Computed values

| Compound | Space group | System | Functional | Result | experiment |
|---|---|---|---|---|---|
| Ba2Ta4Se3S5 | Pmc21 | - | r²SCAN+rVV10 | incompressibility 79 GPa | - |
| monoclinic O3 Ti1 Zr1 | #5 | - | r²SCAN+U | volumetric mass density 5.12 g/cc | - |
| Ca3ZnCoO6 | Cc | - | r²SCAN+U | incompressibility 113 GPa | - |
| cubic ruthenium oxide | #205 | (100)-oriented surface | r2SCAN meta-GGA | E_vac − EF 5.20 eV | RuO2 (P42/mnm): work function 4.95 eV (uniformly oxidised above 600 C) |
| monoclinic Be1 Hg1 Se2 | #15 | - | r²SCAN+rVV10 | heat of formation -0.44 eV per atom | - |
| trigonal Al2 Be6 O9 | #162 | - | r2SCAN meta-GGA | incompressibility 211 GPa | - |
| cubic As6 Be4 Ge5 Po1 | #216 | - | r2SCAN meta-GGA | magnetization M 0.00 μB/atom | - |
| LuRu2Sn | Fm-3m | (110) surface | r2SCAN meta-GGA | E_vac − EF 4.15 eV | - |
| γ-InSe | R3m | - | r²SCAN+rVV10 | modulus of rigidity (G) 16 GPa; E-modulus 40 GPa | - |
| trigonal Ni2 Pd15 Sr7 | #164 | (0001)-oriented surface | DFT (PBEsol) | E_vac − EF 2.55 eV | - |
| orthorhombic B1 Y4 | #63 | - | r2SCAN meta-GGA | V/N 27.4 Å³/atom | - |
| trigonal B3 Y7 | #143 | - | r2SCAN meta-GGA | heat of formation -0.24 eV per atom | - |
| MnFe3Al | P21/c | (22-1) surface | r2SCAN meta-GGA | E_vac − EF 4.51 eV | - |
| triclinic Al6 O12 W1 | #2 | (01-1)-oriented surface | r2SCAN meta-GGA | VBM depth below vacuum 6.13 eV | - |
| orthorhombic iron digermanide | #47 | - | r2SCAN meta-GGA | theoretical bandgap 0.00 eV | FeGe2 (I4/mcm): band gap 0 eV (metallic, no gap) |
| tetragonal lithium iron arsenide | #129 | - | DFT (PBEsol) | modulus of rigidity (G) 43 GPa; E-modulus 106 GPa | - |
| tetragonal Cu1 Fe2 Ge1 | #139 | - | r2SCAN meta-GGA | heat of formation 0.01 eV per atom | - |
| trigonal Cr1 Cu3 Fe3 O15 Sc5 | #157 | - | r²SCAN+U+rVV10 | modulus of rigidity (G) 51 GPa; E-modulus 138 GPa | - |
| cubic Cd1 Mg3 Te4 | #215 | - | r²SCAN+rVV10 | incompressibility 40 GPa | - |
| Cu4(SO4)Te | P1 | - | r²SCAN+rVV10 | volumetric mass density 5.81 g/cc; formation energy with respect to competing phases 81 meV atom⁻¹; cohesive energy 4.05 eV per atom | - |
| orthorhombic Fe1 Ga1 Ir2 | #63 | - | r2SCAN meta-GGA | volumetric mass density 15.54 g/cc; formation energy with respect to competing phases 18 meV atom⁻¹; cohesive energy 5.77 eV per atom; N(EF) 0.29 per eV per atom | - |
| triclinic O3 S1 Te2 | #1 | - | r²SCAN+rVV10 | V/N 20.4 Å³/atom | - |
| cubic Ni1 Sb1 Y1 | #216 | - | the RPA on a second structure type (on r²SCAN's orbitals) | RPA relative energy of the ZrBeSi-type structure 95 meV atom⁻¹ | - |
| Mg3Sc2Si3O12 | Ia-3d | - | r2SCAN meta-GGA | ion-clamped dielectric constant (r²SCAN) 3.26 | - |